At the rSCAN level, Ir5 Ru1 in C2/m (ε_[001] = -3.6%, uniaxial) shows an average DOS within approximately ±0.2 eV of the Fermi level of 0.807 states/eV per atom.

According to r²SCAN, B2 Fe1 Ni1 in P2$_{1}$/c has an average DOS within approximately ±0.4 eV of the Fermi level of 0.453 states/eV per atom, a DOS spin polarization near E$_{F}$ of -10.72 % and a largest atomic spin magnetic moment of 1.745 Bohr magnetons.

At the PBE level, Cr1 O3 V1 in R32 (under biaxial strain of -2% in the (0001) plane) shows a net spin moment of 0.00 μB/atom.

According to SevenNet-0 (machine-learned potential), K2SbNbO6 in P4/mmm (remark: without LO-TO splitting) has a highest-frequency Γ mode without LO–TO splitting of 759 cm⁻¹.

At the PBEsol level, Ag1 Co2 Cu3 Sn2 in Amm2 shows a V/N of 14.0 A^3/atom.

According to PBEsol, a sheet of AlSb (-1.5% uniaxial strain in its plane, at right angles to a shortest lattice vector) (remark: doubtful) has an energy relative to the unstrained structure of -1.472 meV/atom.

At the LDA level, Te in C2/m (remark: doubtful) shows an average DOS within approximately ±0.2 eV of the Fermi level of 0.357 states/eV per atom.

At the PBE+U level, Al1 Co1 F7 Tl2 in Imma shows a net spin moment of 0.00 μB/atom.

At the PBEsol level, Hg1 S1 in P6$_{3}$mc (under biaxial strain of -0.5% in the (10$\bar{1}$0) plane) shows a V/N of 25.4 A^3/atom. In the lab, unstrained Hg1 S1 (F-43m) shows a volume of 25.05 Å³/atom (diffraction).

According to SevenNet-l3i5 (machine-learned potential), Sn2GeSiO8 in Pm (-3% biaxial strain in the (001) plane) has a V/N of 10.4 A^3/atom.

At the PBEsol level, PtNi3Si4 in Pm (-1.6% biaxial strain in the (001) plane) shows a V/N of 12.4 A^3/atom.

According to LDA, Fe1 O2 Zn1 in P$\bar{6}$m2 (lattice parameters set to MnZnO$_{2}$ values) has a net spin moment of 1.01 μB/atom.

According to LAK, Mn3 Rh3 Sn2 in P4mm (remark: doubtful) has a V/N of 17.0 A^3/atom.

At the PBE+D3(BJ) level, Bi1 S4 V1 in P2/m shows a heat of formation of -0.55 eV/atom.

At the GW (G₀W₀@PBE) level, S1 Te1 W1 in R3m shows a computed lowest direct bandgap of 1.780 eV.

At the PBE level, Hg1 Pb1 Se2 in R$\bar{3}$m (under an applied pressure of 1.5 GPa) shows a relative volume variation of -2.732 %.

At the PBE level, B2 Co2 Fe1 Ni1 in Cm (+2% equibiaxial strain in (001), other strain components zero) shows an average DOS within approximately ±0.2 eV of the Fermi level of 1.002 states/eV per atom, a DOS spin polarization near E$_{F}$ of -57.30 %, a largest atomic spin magnetic moment of 2.205 Bohr magnetons, an energy relative to the unstrained structure of 9.427 meV/atom and an average in-plane stress (tensile positive) of 9.254 GPa.

According to LDA, Sc3Al2BN6 in C2/m (remark: doubtful: the gap is so narrow that the bands may be crossed or inverted) has a computed lowest direct bandgap of 0.081 eV.

At the PBE+D3(BJ) level, Bi1 Br3 in P$\bar{3}$1m shows a density of 5.269 g/cm^3, a mean nearest-neighbor separation of 2.889 Å, a lattice parameter a of 7.135 Å, a unit-cell edge length c of 6.415 Å and an average nearest-neighbor distance at the 2-coordinate Br site of 2.889 Å. Measurements on Bi1 Br3 (P21/c) find a density of 5720 kg/m³ (298 K).

At the PBE level, C1 Hf2 In1 in P6$_{3}$/mmc (lattice parameters set to Nb$_{2}$InC values) shows a mean nearest-neighbor separation of 2.414 Å and an average nearest-neighbor distance at the 3-coordinate Hf site of 2.212 Å.

At the GFN1-xTB (tight binding) level, SnSi3 in R3m shows a single-crystal elastic constant C44 of 27.55 GPa.

At the PET-OMat-S (machine-learned potential) level, open-framework Si (Si24) shows a V/N of 22.0 A^3/atom. Experiment gives Si (Fd-3m) a volume of 20.02 Å³/atom (298 K, diffraction).

According to revPBE+D3(BJ), wurtzite AlAs (under biaxial strain of +2% in the (0001) plane) has an energy relative to the unstrained structure of 9.251 meV/atom and an average in-plane stress (tensile positive) of 3.261 GPa.

According to PET-OMat-S (machine-learned potential), LaAgO2 in P-6m2 (-3% biaxial strain in the (0001) plane) has a V/N of 17.7 A^3/atom.

According to PBEsol, La1 Li2 in Fd$\bar{3}$m has an average DOS within approximately ±0.2 eV of the Fermi level of 1.383 states/eV per atom.

At the PBEsol level, Ba1 Mo1 Sb2 in I4/mmm shows a V/N of 27.9 A^3/atom.

At the r²SCAN level, Mn6InO8 in R-3m shows a largest atomic spin magnetic moment of 4.280 Bohr magnetons.

At the LDA level, ordered Sb$_{2}$Se$_{1.5}$Te$_{1.5}$ in Pm (remark: doubtful: it includes the strain energy of another functional's geometry) shows a heat of formation of -0.13 eV/atom.

According to WC, Mn2 P1 in P$\bar{6}$2m has an average DOS within approximately ±0.2 eV of the Fermi level of 0.884 states/eV per atom, a DOS spin polarization near E$_{F}$ of 30.16 % and a largest atomic spin magnetic moment of 2.443 Bohr magnetons. As measured, it has an ordered moment of 0.84 μB (for Mn, the largest, on two thirds of the pyramidal Mn, by neutron diffraction, on a polycrystal).

At the PBEsol level, Ga3AlN2Sb2 in Cmm2 shows a heat of formation of -0.07 eV/atom.

At the GLLB-SC level, ordered CdS$_{0.75}$Te$_{0.25}$ in Cm (under an applied pressure of 4 GPa) shows a computed energy gap of 1.27 eV.

At the MACE-MPA-0 (machine-learned potential) level, Li2 Pb1 Sn1 in Fm$\bar{3}$m (strained +1.5% in shear between [110] and [001]) (remark: without LO-TO splitting) shows a highest-frequency Γ mode without LO–TO splitting of 256 cm⁻¹.